compound  symmetry  expt.  theory  mean atomic volume [Å^3/atom]
ZrN  P63/mmc  ZrN (Fm-3m): volume 11.99 Å³/atom (diffraction)  optB88-vdW  12.2